h-BN (P63/mmc, hexagonal), initialized in the P63/mmc phase / GW (G0W0 from PBE) / theoretical direct gap Eg,dir: 4.929 eV [lab value: BN (hexagonal (layered), P63/mmc): smallest direct gap = 6.42 eV (film, 300 K, photocurrent excitation spectroscopy)]
Sc2V2NiAu (P4/mmm) / GGA-PBEsol / DOS near EF (about ±0.2 eV): 1.036 states/eV per atom
alpha-LiAlO2, under biaxial strain of -1% in the (0001) plane / SevenNet-0 (machine-learned potential) / ΔE vs. the undeformed cell: 2.264 meV atom⁻¹ / average in-plane stress (tensile positive): -4.469 GPa
NaCl-type NdS, [001] axis strained uniaxially by +2.4% / GGA-PBE / crystal density: 5.931 g/cm³ / mean nearest-neighbour (NN) spacing: 2.887 Å / minimum first-shell distance around Nd: 2.887 Å / distance from Nd to its farthest first-shell neighbor: 2.961 Å / mean ε_trans: -0.153 % [lab value: unstrained NdS (cubic, Fm-3m): density = 6.36 g/cm³]
In2GaSb3 (P3m1, trigonal) / WC / DOS near EF (about ±0.2 eV): 0.039 states/eV per atom
SrPSe3 (P21/c, monoclinic), under biaxial strain of -0.75% in the (001) plane / GGA-PBE / distance from Sr to its farthest first-shell neighbor: 3.397 Å / (001) out-of-plane strain: 0.748 %
NaAgCl2 (P-3m1, trigonal), under biaxial strain of -0.75% in the (0001) plane / LDA / electron effective mass m*: 0.37 m_e
PdCuSn2 (Pnnm, orthorhombic), with the lattice vectors of AuCuSn2 / GGA-PBE / DOS near EF (about ±0.2 eV): 0.473 states/eV per atom
ZnCdNF (P3m1, trigonal), 5 GPa / r²SCAN / DOS near EF (about ±0.2 eV): 0.090 states/eV per atom
ordered PtNiGe0.5Si1.5 (Pm, monoclinic), under biaxial strain of -1.6% in the (001) plane / GGA-PBEsol / atomic volume: 13.5 Å³/atom
Ca3NbO4 (Pm-3m) / HSEsol / theoretical electronic band gap: 0.00 eV
ordered Ge0.25Si0.75 (P-4m2, tetragonal) / rSCAN / atomic volume: 20.7 Å³/atom
ScAu2FeO4 (C2/m, monoclinic) / vdW-DF-cx (remark: doubtful: the gap is so narrow that the bands may be crossed or inverted) / theoretical electronic band gap: 0.09 eV
ordered MoS1.5Se0.5 (Pmn21, orthorhombic), under biaxial strain of -3% in the (010) plane / GFN1-xTB (tight binding) (remark: doubtful: it relaxed to a cell whose proportions differ from the given one's by over 8%) / atomic volume: 17.5 Å³/atom
LaYAl2O6 (I-42m), at 1.5 GPa / GGA-PBE / electron effective mass m*: 0.66 m_e
ordered W0.5Mo0.5SSe (Cm, monoclinic), under biaxial strain of -0.5% in the (100) plane / GFN1-xTB (tight binding) / ΔE vs. the undeformed cell: 0.547 meV atom⁻¹ / average in-plane stress (tensile positive): -0.979 GPa